According to WC, TaNbCo6 (space group P4/mmm, #123) has a calculated VBM–CBM gap of 0.00 eV.
At the r2SCAN level, Ru2Ge (space group P63/mmc) (at 4.5 GPa) shows a net magnetization of 0.44 Bohr magnetons per atom.
According to r2SCAN, TaWN2 (space group Pmm2, #25) (-1.5% biaxial strain in the (001) plane) has an a of 2.838 angstrom, a unit cell dimension b of 8.569 angstrom, a c lattice constant of 5.060 angstrom, a ρ_calc of 15.90 g/cm^3, a mean distance to the closest neighbouring atom of 2.181 angstrom and a min. W–1NN distance of 2.170 angstrom.
At the WC level, Y3Al2 (space group P42/mnm, #136) (+2.4% uniaxial strain along [001]) shows a density of states N(E) averaged over approximately EF ± 0.4 eV of 1.200 states/eV per atom.
According to PBE, AuGaTe2 (space group I41/amd, #141) (remark: doubtful: the k-mesh, or the interpolation on it, may be too coarse) has a density of states N(E) averaged over approximately EF ± 0.4 eV of 0.459 states/eV per atom.
At the HSE06@PBE level, In4TeSe2S (space group P3m1, #156) shows a calculated minimum vertical band gap of 0.746 eV.
According to HSE06@PBE, Al5Ga3N8 (space group P-4, #81) has a calculated VBM–CBM gap of 4.32 eV.
According to LDA, mitrofanovite Pt3Te4 (space group R-3m, #166) (+1.6% biaxial strain in the (0001) plane) has a density of states N(E) averaged over approximately EF ± 0.2 eV of 0.344 states/eV per atom, a strain energy of 5.909 meV per atom and an average in-plane stress (σxx + σyy)/2 (tensile > 0) of 2.618 GPa.
At the r2SCAN level, disodium chromate (Na2CrO4) (space group Cmcm, #63) shows a hole effective mass (harmonic mean over directions) of 3.283 m_e.
At the LDA level, cubic ScPb2TaO6 (space group Fm-3m, #225) shows a CBM effective mass of 0.26 m_e.
According to PBEsol, rhombohedral LaAlO3 (space group R-3c) has a total (electronic + ionic) dielectric constant of 26.6. Experiment gives it a static permittivity of 23.4 (perovskite, at microwave frequency).
At the r2SCAN level, Sn3Ge5 (space group P3m1, #156) (+2.25% uniaxial strain along [11-20], other dimensions held) shows a density of states N(E) averaged over approximately EF ± 0.2 eV of 0.113 states/eV per atom.
According to PBEsol, B20 cobalt monosilicide has a volume per atom of 10.6 Å^3/atom.
According to r2SCAN+D3(BJ), rhenium sulfide selenide (ReSeS) (space group P-3m1, #164) has a volume per atom of 19.2 Å^3/atom.
At the HSE06@PBE level, pyrochlore indium germanate (at 4 GPa) shows a calculated minimum vertical band gap of 3.230 eV. Experimentally, In2Ge2O7 (C2/m) at ambient pressure has a band gap of 4.43 eV.
According to rSCAN, SiGe (space group P-3m1, #164) has a volume per atom of 21.4 Å^3/atom.
At the r2SCAN level, CrMo2N3 (space group P-3m1, #164) shows a volume per atom of 9.4 Å^3/atom.
According to rev-vdW-DF2, GeGa4Te7 (space group P-3m1, #164) has a ρ_calc of 6.395 g/cm^3, a mean distance to the closest neighbouring atom of 2.817 angstrom, an a of 4.100 angstrom, a c lattice constant of 22.20 angstrom and a mean bond length between the Ga site and its 6 nearest neighbours of 2.892 angstrom.
According to LDA, β-indium sulphide (-1.5% biaxial strain in the (001) plane) has a volume per atom of 22.8 Å^3/atom. Experimentally, unstrained In2S3 (I41/amd) has a volume of 23.49 Å³/atom (293 K, diffraction).
At the PET-OMat-S+D3(BJ) (machine-learned potential) level, Zn2NCl (space group R3m, #160) (+2% biaxial strain in the (0001) plane) shows a volume per atom of 17.0 Å^3/atom.
At the r2SCAN level, KNaNiF4 (space group Fmm2, #42) shows a highest spin magnetic moment among all atomic sites of 1.703 μB.
At the PBEsol level, Ti3AlN4 (space group Pm-3m) (on the lattice of Sc3AlN4) shows a density of states N(E) averaged over approximately EF ± 0.2 eV of 0.472 states/eV per atom, a VRH shear modulus G of 103.8 GPa, a polycrystalline Young's modulus (Hill) of 250.1 GPa, an elastic stiffness c11 of 231.5 GPa, an elastic stiffness c12 of 96.00 GPa and an elastic stiffness c44 of 138.1 GPa.
At the PET-OMat-S (machine-learned potential) level, Hf3CoPd2Ge3 (space group Amm2, #38) (+2.25% shear strain between [010] and [100]) shows a strain energy of 2.203 meV per atom and a shearing stress of 1.902 GPa.
At the PBE level, Pb2Ge3Si3 (space group Cm, #8) (on the lattice of Sn2Ge3Si3) (remark: doubtful) shows a density of states N(E) averaged over approximately EF ± 0.2 eV of 0.046 states/eV per atom.
According to PBEsol, Na6SbBi (space group P-6m2, #187) has a B0 of 19 GPa.
At the PBEsol level, NaInTe2 (space group I4/mcm, #140) shows a hole effective mass (harmonic mean over directions) of 0.457 m_e.
According to PBEsol, Co2Ni2As3P (space group Pmm2) has a density of states N(E) averaged over approximately EF ± 0.2 eV of 0.616 states/eV per atom.
According to PBE, Cd2LiGe (space group F-43m, #216) (at 4.5 GPa) has a volume per atom of 18.5 Å^3/atom.
According to PBE, γ-TiCu has a density of states N(E) averaged over approximately EF ± 0.2 eV of 0.614 states/eV per atom.
At the GLLB-SC level, aluminium oxide (Al2O3) (space group R3m, #160) (+2.4% uniaxial strain along [0001], other dimensions held) shows a hole effective mass (harmonic mean over directions) of 0.914 m_e.
According to SevenNet-0 (machine-learned potential), GeSiC2 (space group R3m) (on the lattice of SnSiC2) (remark: without LO-TO splitting) has a highest phonon wavenumber at q = 0 (without LO–TO splitting) of 670 cm-1.
According to non-SCC DFTB (tight binding), 21R-SiC (space group R3m) has a volume per atom of 10.5 Å^3/atom. Measurements on SiC (P3m1) find a volume of 10.33 Å³/atom (diffraction).